tetragonal perovskite barium titanate was studied in DFT-PBEsol, where its V/N equals 13 Å3/atom. In experiments on it, the volume is 12.81 Å³/atom (298 K, diffraction). Ti2MoVSi4 (Pmm2) (+3% biaxial strain in the (010) plane) was studied in LDA (VWN), where its DOS within ~0.2 eV of E<sub>F</sub> equals 0.735 states/eV per atom. Ba<sub>2</sub>YCo<sub>4</sub>O<sub>8</sub> (Cmmm) was studied in MACE-MPA-0 (machine-learned potential), where its bulk modulus equals 93 GPa. A sheet of VZrSe4 (+3.6% biaxial strain in its plane) was studied in DFT (LDA), where its DOS within ~0.2 eV of E<sub>F</sub> equals 0.698 states/eV per atom, its degree of spin polarisation around E<sub>F</sub> equals 90.35 % and its maximum atom-resolved spin moment equals 1.099 μB. Within RPBE+SOC, a sheet of HfTe2 is found to have a DOS within ~0.2 eV of E<sub>F</sub> of 0.303 states/eV per atom. Within rev-vdW-DF2, SnReSe<sub>2</sub>Te<sub>2</sub> (Pm) (at 1.5 GPa) is found to have a computed band gap E<sub>g</sub> of 0.0 eV. Within SevenNet-l3i5 (machine-learned potential), arsenic trioxide (As<sub>2</sub>O<sub>3</sub>) (P-3m1) (remark: doubtful: it relaxed to a cell whose proportions differ from the given one's by over 8%) is found to have a V/N of 11 Å3/atom. As measured, As2O3 (P21/c) has a volume of 15.74 Å³/atom (diffraction). Within DFT-r2SCAN, sodium manganese dioxide (NaMnO<sub>2</sub>) (C2/m) (cell parameters taken from NaNiO<sub>2</sub>) is found to have a total magnetic moment per atom of 1.0 Bohr magnetons per atom. Within PET-OMAD-S (machine-learned potential), CoIn3 (P42/mnm) (+0.75% biaxial strain in the (001) plane) is found to have a strain energy of 0.822 meV atom⁻¹ and a half-trace of the in-plane stress tensor (compression negative) of 0.871 GPa. Within DFT-PBEsol, a sheet of NdLaS6 is found to have an average nearest-neighbor distance of 2.712 Å, an out-of-plane distance between the outermost atoms of 8.436 Å, a unit-cell parameter a of 3.737 Å and a mean first-shell distance at the S site of 2.769 Å. Within rigid-ion Morse (force field), Zn<sub>3</sub>SiO<sub>5</sub> (P4/nmm) (biaxially strained by -1% in the (001) plane) is found to have a V/N of 10 Å3/atom. A 2D sheet of tin diselenide (SnSe<sub>2</sub>) was studied in WC, where its computed band gap E<sub>g</sub> equals 0.7 eV. Within WC, FeCo<sub>3</sub> (Pm-3m) (remark: doubtful) is found to have a mean carrier speed at the Fermi energy of 3.119 10⁵ m/s. AlBN2 (P3m1) (-0.8% biaxial strain in the (0001) plane) was studied in SevenNet-l3i5 (machine-learned potential), where its strain energy equals 1.737 meV atom⁻¹ and its half-trace of the in-plane stress tensor (compression negative) equals -4.254 GPa. Ba<sub>2</sub>TiSnO<sub>6</sub> (P4/mmm) (ε = +2.4% along [001], all other strain components zero) was studied in LDA+U (remark: doubtful), where its harmonic average of the effective mass of holes over crystal directions equals 1.369 m₀. ordered Mg<sub>0.75</sub>Zn<sub>0.25</sub>O (P4/mmm) (at 10 GPa) was studied in DFT-PBEsol (remark: without LO-TO splitting), where its highest-frequency Γ mode without LO–TO splitting equals 634 cm⁻¹. Within MACE-MPA-0 (machine-learned potential), Hf<sub>2</sub>ZrTi<sub>3</sub>N<sub>6</sub> (Cm) (biaxially strained by +2% in the (001) plane) is found to have a strain energy of 11.98 meV atom⁻¹ and a half-trace of the in-plane stress tensor (compression negative) of 8.721 GPa. Within DFT-PBE, AlGaNAs (Pmm2) is found to have a volumetric mass density of 4.646 g/cm³, an average nearest-neighbor distance of 2.114 Å, a unit-cell parameter a of 3.507 Å, a b-axis lattice constant of 3.682 Å, a c-axis lattice parameter of 5.137 Å and a mean distance d<sub>avg</sub> of the 2 nearest atoms from the Al site of 1.970 Å. Within DFT-PBEsol, Pb2CdS2Se (P3m1) (remark: without LO-TO splitting) is found to have a highest-frequency Γ mode without LO–TO splitting of 234 cm⁻¹. In2CS (R3m) (+2% biaxial strain in the (0001) plane) was studied in PET-OMat-S (machine-learned potential), where its V/N equals 22 Å3/atom. Within DFT (LDA), Sr<sub>2</sub>ZrNbO<sub>6</sub> (P4/mmm) is found to have a formation energy from the elements of -3.5 eV atom⁻¹. Within revPBE, titanium (Ti) (Fm-3m) is found to have a V/N of 18 Å3/atom. When Ti (P63/mmc) is measured, the volume is 17.66 Å³/atom (diffraction). Within MACE-MPA-0+D3(BJ) (machine-learned potential), ScCdInO<sub>4</sub> (R3m) (remark: without LO-TO splitting) is found to have a highest-frequency Γ mode without LO–TO splitting of 557 cm⁻¹. HfSnO<sub>4</sub> (R-3m) was studied in DFT-PBE, where its electron band mass equals 0.35 m₀. ordered GaP<sub>0.5</sub>As<sub>0.25</sub>Sb<sub>0.25</sub> (P-42m) was studied in DFT (LDA), where its formation energy from the elements equals -0.3 eV atom⁻¹. Within DFT-PBE, ordered CuIn<sub>0.5</sub>Al<sub>0.5</sub>Se<sub>2</sub> (P-3m1) (uniaxially strained by +0.75% along [11-20]) is found to have a computed band gap E<sub>g</sub> of 0.5 eV. silicon (Si) was studied in r²SCAN+SOC, where its computed direct gap E<sub>g</sub>,dir equals 2.702 eV. In experiments on it, the smallest direct gap is 3.4 eV (diamond, approximate). Within DFT-PBEsol, anatase (titanium dioxide) is found to have a ΔE (vs. Pbca phase) of -6.97 meV atom⁻¹. Within DFT-PBE, silica (SiO<sub>2</sub>) (C2) ([100], [010] shear strain component = +2.4%) is found to have a computed direct gap E<sub>g</sub>,dir of 5.705 eV. Experiment gives unstrained SiO2 (P42/mnm) an optical gap of 8.75 eV (single crystal, 290 K, optical absorption threshold). Na<sub>2</sub>PdC<sub>2</sub> (P-3m1) was studied in PBEsol+SOC, where its electron band mass equals 0.21 m₀. PtPdNi<sub>2</sub>Ge<sub>4</sub> (Pm) was studied in DFT-r2SCAN (remark: doubtful: it includes the strain energy of another functional's geometry), where its formation energy from the elements equals -0.3 eV atom⁻¹. MoZr<sub>2</sub>TiSi<sub>8</sub> (Amm2) was studied in DFT-r2SCAN, where its V/N equals 15 Å3/atom.